Simulation summary

GGA-PBEsol predicts that anatase titania in I4₁/amd (+2% (001) biaxial strain, out-of-plane dimension fixed) has a lowest zone-centre optic mode frequency (negative when imaginary) of 78.78 1/cm.
LDA (VWN) gives hexagonal InPdAu in P6₃/mmc a density of electronic states g(E) within roughly 0.2 eV on either side of the Fermi level of 0.328 states/eV per atom.
GGA-PBEsol predicts that NiCO3 in R-3c (spins alternating (0001) planes) (remark: doubtful: it includes the strain energy of another functional's geometry) has a ΔE relative to the ferromagnetic (FM) start of -35.25 meV per Ni atom.
GFN1-xTB (tight binding) predicts that trigonal ordered WS₁.₂₅Se₀.₇₅ in P3m1 (-2% (0001) biaxial strain) (remark: doubtful) has a hole eff. mass (directional harmonic avg.) of 0.882 mₑ.
DFT-LDA predicts that rhombohedral ordered Ga₀.₄Al₀.₆As in R3m has a hole eff. mass (directional harmonic avg.) of 0.164 mₑ.
DFT-LDA predicts that InVS2Se2 in Cm (+0.75% uniaxial strain along [001]) has a magnetization M of 0.32 μB per atom.
revPBE gives tetragonal Al₂GaScP₄ in P4/mmm a density of electronic states g(E) within roughly 0.2 eV on either side of the Fermi level of 0.278 states/eV per atom.
r²SCAN gives rhombohedral SnTiCd₂O₆ in R3 a cell volume per atom of 12.5 Å^3/atom.
GGA-PBE predicts that tetragonal Ti₂PbSrO₆ in P4mm (under 7.5 GPa) has an a-axis lattice constant of 5.509 angstrom, a lattice constant c of 3.941 angstrom, a density ρ of 6.755 g/cm³, an average nearest-neighbour interatomic distance of 2.054 angstrom, a shortest Ti–neighbor distance in the first coordination shell of 1.856 angstrom and a maximum first-shell bond length around titanium of 1.953 angstrom.
GGA-PBE gives cubic BiTiBaKO₆ in F-43m (under 12 GPa) a cell volume per atom of 12.9 Å^3/atom.
HSE06@PBE gives monoclinic ordered Sn₀.₅Ge₀.₂₅Si₀.₂₅O₂ in P2/m a theoretical E_g (direct) of 2.937 eV.
HSE06@PBE gives trigonal ordered Ga₀.₅Al₀.₅N in P3m1 (P3m1 atomic arrangement with 50% mixed pairs) a theoretical bandgap of 4.22 eV.
HSE06+D3(BJ) predicts that a sheet of ordered In₀.₅Al₀.₂₅Ga₀.₂₅Se₀.₅Te₀.₅ has a theoretical bandgap of 2.00 eV.
PET-OMat-S (machine-learned potential) gives tetragonal AgLuS₂ in I4₁/amd (+0.8% (100) biaxial strain) a cell volume per atom of 21.6 Å^3/atom.
GGA-PBEsol predicts that monoclinic ordered Ta₀.₃₇₅Nb₀.₆₂₅N in Pm (under 4 GPa) has a cell volume per atom of 10.3 Å^3/atom.
In the lab, Bi4Se3 (R-3m) shows a volume of 30.08 Å³/atom (diffraction). WC predicts that rhombohedral Bi₄Se₃ in R-3m has a cell volume per atom of 30.3 Å^3/atom.
HSEsol gives cubic iron trifluoride in Pm-3m a magnetization M of 1.25 μB per atom.
WC predicts that rhombohedral CdPbSSe in R3m has a cell volume per atom of 30.6 Å^3/atom.
SevenNet-l3i5 (machine-learned potential) predicts that skutterudite NiAs₃ has an isotropic aggregate V_P of 4.726 km/s, a transverse sound velocity v_t of the polycrystalline aggregate of 2.316 km/s and an elastic Debye temperature θ_D of 293.3 K.
WC predicts that tetragonal CoMoTi₂ in P4/mmm has a density of electronic states g(E) within roughly 0.2 eV on either side of the Fermi level of 0.978 states/eV per atom, a mean Fermi velocity ⟨v_F⟩ of 2.784 10⁵ m/s, a spin polarisation in the vicinity of the Fermi level of -4.60 % and a largest atomic spin magnetic moment of 0.298 μ_B.
In the lab, unstrained GaInO3 (β-Ga2O3 type, C2/m) shows a band gap of 3.3 eV (approximate). PBE0@PBE gives hexagonal GaInO₃ in P6₃/mmc (+1.6% (0001) biaxial strain, out-of-plane dimension fixed) a theoretical bandgap of 3.28 eV.
DFT-LDA predicts that trigonal NiRh₂ in P-3m1 has a theoretical bandgap of 0.00 eV.
rSCAN predicts that GaAlO3 in R3c (remark: doubtful: it includes the strain energy of another functional's geometry) has a formation energy from the elements of -2.69 eV atom⁻¹.
GGA-PBE predicts that trigonal TiSnTe₄ in P-3m1 (remark: doubtful: it includes the strain energy of another functional's geometry) has a formation energy from the elements of -0.35 eV atom⁻¹.